DFT results

| Crystal | Symmetry | System | observed | Method | Remark | Result |
|---|---|---|---|---|---|---|
| Au2Ag6Te3Se | R3, rhombohedral | - | - | PBEsol | - | volume 23.5 Å3/atom |
| ZnP2 | Pna2_1, orthorhombic | - | ZnP2 (P43212): smallest direct gap 2.46 eV (at an unstated temperature) | DD-RSH-CAM | - | computed E_g^dir 2.551 eV |
| RuNaF6 | R-3, rhombohedral | - | - | HSE06 | doubtful: it relaxed to a cell whose proportions differ from the given one's by over 8%; without LO-TO splitting | top zone-centre optical mode 686 cm⁻¹ |
| BaRaPd2O6 | P3m1 | - | - | PET-MAD-S 1.6 (machine-learned potential) | - | Hill shear modulus 29.71 GPa; E_Hill 78.49 GPa; stiffness matrix element C11 127.3 GPa; stiffness matrix element C12 46.27 GPa; stiffness matrix element C13 24.48 GPa; stiffness matrix element C33 223.5 GPa |
| SrO3 | Aea2 | +1.5% shear strain between [100] and [010] | - | r2SCAN | without LO-TO splitting | top zone-centre optical mode 918 cm⁻¹ |
| AgCuCdPbSe4 | I-4 | - | - | r2SCAN | - | D(E) averaged from about 0.2 eV below to about 0.2 eV above E_F 0.198 states/eV per atom |
| MnP2 | P6/mmm, hexagonal | - | - | HSE06 | not the ground state | formation energy from the elements 0.37 eV per atom |
| InGa3AsBi3 | Amm2, orthorhombic | +1% biaxial strain in the (001) plane | - | r2SCAN | - | lattice parameter along the a axis 4.495 Å; cell length b 8.973 Å; unit-cell edge length c 12.45 Å; density ρ 6.786 g cm⁻³; average distance from each atom to its closest neighbor 2.638 Å; shortest Ga–neighbor distance in the first coordination shell 2.516 Å |
| AgCsTe | P6_3/mmc, hexagonal | - | - | LDA+SOC | doubtful: the gap is so narrow that the bands may be inverted | m_e* 0.05 m0 |
| AuRbSeSO8 | P1, triclinic | - | - | r²SCAN+D4 | doubtful: it includes the strain energy of another functional's geometry | RbAuS2O8–RbAuSe2O8 mixing energy (P-1 endmembers as reference) 1.771 meV/atom |
| Zr2HfK3Te6 | Cm, monoclinic | - | - | HSE06 | - | volume 31.2 Å3/atom |
| ordered Mg0.5Hg0.5S | R-3m, rhombohedral | - | - | DD-PBE0 | - | computed E_g^dir 3.252 eV |